Computed values

Measurements on RuGdSr2O6 (P21/c) find a = 5.81, b = 5.823 Å (powder, 295 K, X-ray Rietveld refinement, on the paper's own axes).
Q: What does PBE+U give for double perovskite RuGdSr2O6?
A: The lattice constant a is 5.835 Å, the lattice constant b is 5.912 Å, the lattice constant c is 10.09 Å and the β of the conventional cell is 124.8 °.